rhombohedral S8Sn3Zr (R-3m, no. 166) by MACE-MPA-0 (machine-learned potential) => elastic constant C44 19.72 GPa, Poisson's ratio (Hill average) 0.247, longitudinal speed of sound in a polycrystal 4.073 km/s, transverse speed of sound in a polycrystal 2.361 km/s, elastic Debye temperature 269.9 K
orthorhombic Ge3Mo2Si5Ti2 (Amm2, no. 38) by MACE-MPA-0 (machine-learned potential) => shear modulus (Hill average) 120.5 GPa, Young's modulus (Hill average) 288.1 GPa, Poisson's ratio (Hill average) 0.195, longitudinal speed of sound in a polycrystal 7.120 km/s, transverse speed of sound in a polycrystal 4.383 km/s, elastic Debye temperature 594.0 K
cubic strontium titanate, +1.5% uniaxial strain parallel to [111] by DFT-PBEsol => energy relative to the unstrained cell 2.156 meV/atom, uniaxial stress, positive in tension 4.107 GPa
trigonal AlAsGa3N3 (P3m1, no. 156) by MACE-MPA-0 (machine-learned potential) => formation energy -0.51 eV per atom
ordered AlSe0.5S0.5, sheet, biaxial in-plane strain ε = -1% by DFT (r2SCAN) => hole mass (harmonic mean over directions) 2.547 m_e, energy relative to the unstrained cell 2.101 meV/atom, mean in-plane stress, positive in tension -1.149 N/m
trigonal AlGaInP3 (P3m1, no. 156), P3m1 site ordering, fraction of unlike pairs = 0% by MACE-MPA-0 (machine-learned potential) => volume 22.7 Å³ per atom
monoclinic AlNa2O4V (C2/m, no. 12), ferromagnetic (010) planes stacked antiferromagnetically by HSE03 => magnetic moment 0.00 μB per atom
KNaMg2As2 (P4mm) by PET-OMAD-S (machine-learned potential) => bulk modulus 30 GPa
BaCaZr2O6 (Amm2) by HSE06@PBE => theoretical band gap 5.27 eV
delafossite copper scandium oxide (R-3m, no. 166) by DFT (r2SCAN) => formation energy -2.60 eV per atom
face-centered cubic silver by DFT-PBEsol => bulk modulus 120 GPa; vs lab value: bulk modulus = 100 GPa (fcc, commercial purity)
tetragonal ordered Mo0.5W0.5O3 (P4mm, no. 99), +2.4% biaxial strain in (110), no Poisson relaxation by DFT-PBEsol => shortest distance from Mo to its first shell of neighbours 1.712 Å
monoclinic ordered Hf0.25Ti0.75Si (Pm, no. 6), biaxial ε_∥ = -2%, (001) plane by DFT (r2SCAN) => volume 15.0 Å³ per atom
SnSrHf2O6 (P4/mmm) by HSE06@PBE => theoretical smallest direct gap 3.936 eV
rhombohedral zinc metasilicate (R3m, no. 160) by MACE-MPA-0+D3(BJ) (machine-learned potential) => formation energy -1.85 eV per atom; vs lab value: ZnSiO3 (phase not stated): formation enthalpy = -1260 kJ/mol (298 K)
orthorhombic LiNa3S4Zn2 (Imm2, no. 44) by MACE-MPA-0 (machine-learned potential) (remark: without LO-TO splitting) => highest zone-center phonon 467 cm⁻¹
orthorhombic CGe7 (Amm2, no. 38) by DFT-PBE => formation energy 0.33 eV per atom
orthorhombic C3GeSi4 (Amm2, no. 38), +2% uniaxial strain parallel to [001] by PET-OMat-S (machine-learned potential) => energy relative to the unstrained cell 3.493 meV/atom, uniaxial stress, positive in tension 4.353 GPa
tetragonal FeRuV2 (P4/mmm, no. 123) by DFT-PBEsol => magnetic moment 0.31 μB per atom
tetragonal H4HfV2 (I4_1/a, no. 88) by PET-OMat-S (machine-learned potential) => volume 8.2 Å³ per atom
Cd4GeS6 (Cc), on the lattice of Cd4SiS6 by hybrid DFT (HSE06) => theoretical band gap 2.52 eV; vs lab value: unstrained Cd4GeS6 (Cc): band gap = 2.49 eV (single crystal, direct, photocurrent quantum yield spectra)
trigonal NbP4Ta2W (P3m1, no. 156) by DFT-PBEsol => density of states within about 0.2 eV of the Fermi level 0.295 states/eV per atom
tetragonal Bi2PbY (P4/mmm, no. 123) by DFT-PBEsol => formation energy -0.40 eV per atom
trigonal AlIn2N3 (P-3m1, no. 164) by DFT (r2SCAN) => electron effective mass 0.14 electron masses
CdMgSe2 (P3m1) by PBE0@PBE => theoretical smallest direct gap 2.832 eV
tetrataenite (FeNi), initial space group P4/mmm by DFT-PBEsol => volume 10.8 Å³ per atom; vs lab value: volume = 11.49 Å³/atom (diffraction)
LuRhCo (Imma) by PW91 => density of states within about 0.2 eV of the Fermi level 1.030 states/eV per atom, spin polarisation near the Fermi level -19.76 %, largest spin moment on one atom 0.669 μB
tetragonal ordered Sc0.6In0.4N (I4/mmm, no. 139), +1.5% biaxial strain in (001), no Poisson relaxation by DFT-PBE => lowest optical phonon at the zone centre (negative if imaginary) 92.96 cm⁻¹
B20 ruthenium monosilicide, biaxial ε_∥ = +1.5%, (001) plane by DFT-PBEsol => volume 13.1 Å³ per atom
trigonal CdGeSb2Te5 (P3m1, no. 156), biaxial ε_∥ = -1.5%, (0001) plane by rev-vdW-DF2 => energy relative to the unstrained cell 2.983 meV/atom, mean in-plane stress, positive in tension -0.974 GPa
hexagonal cesium nickel chloride (P6_3/mmc, no. 194), +2.4% axial strain along [0001] at fixed cross-section by r2SCANh => theoretical band gap 3.69 eV; vs lab value: unstrained CsNiCl3 (P63/mmc): optical gap = 3.51 eV (powder, diffuse reflectance)
Mn3Ni3SbP2 (P-6), on the lattice of Mn3Ni3AsP2 by DFT-PBE => theoretical band gap 0.00 eV